[SevenNet-0 (machine-learned potential)] Pb5GaMn6Zr (P-6m2, No. 187) (remark: not the ground state): lowest optical phonon at the zone centre (negative if imaginary) = 25.61 cm⁻¹
[vdW-DF3-opt2] Zn2Cd2SeTe3 (P3m1, No. 156): volume = 30 Å³/atom
[rVV10] Pb2Se3 (R-3m): volume = 29 Å³/atom
[LDA] SnFeCa (P4/nmm, No. 129) (remark: doubtful: it relaxed to a cell whose proportions differ from the given one's by over 8%): energy of formation = -0.3 eV/atom
[r2SCAN] Ba3CoC4 (C2/m) (remark: doubtful: two programs disagree under PBEsol): lattice constant c = 4.859 Å
[PET-OMat-S (machine-learned potential)] Tc3Si2Te6 (P-31c): elastic constant C44 = 32.69 GPa, Poisson's ratio (Hill average) = 0.303, longitudinal speed of sound in a polycrystal = 3.782 km/s, transverse speed of sound in a polycrystal = 2.011 km/s, elastic Debye temperature = 232.1 K
[RS-DDH] HfS2 (Pca21): calculated band gap = 1.7 eV; vs measured: HfS2 (1T octahedral layered, P-3m1): band gap = 1.96 eV
[r2SCAN] Ba2HgSbBi (Cmc21, No. 36), ε_biax = +1.5% in the (001) plane: lattice constant a = 5.062 Å, lattice constant b = 18.98 Å, lattice constant c = 8.226 Å, density = 6.775 g/cm³, mean distance to the nearest neighbour = 3.226 Å, shortest distance from Ba to its first shell of neighbours = 3.463 Å
[PET-MAD-S 1.6 (machine-learned potential)] WLuF6 (Fm-3m, No. 225): energy of formation = -3.1 eV/atom
[r²SCAN+D3(BJ)] C6H3I2NSe3 (P-1, No. 2): calculated smallest direct gap = 0.529 eV
[MACE-MPA-0 (machine-learned potential)] CuCo2Sc4 (R-3m, No. 166): lowest optical phonon at the zone centre (negative if imaginary) = 95.29 cm⁻¹
[r²SCAN+rVV10] SnNS3 (R-3): volume = 20 Å³/atom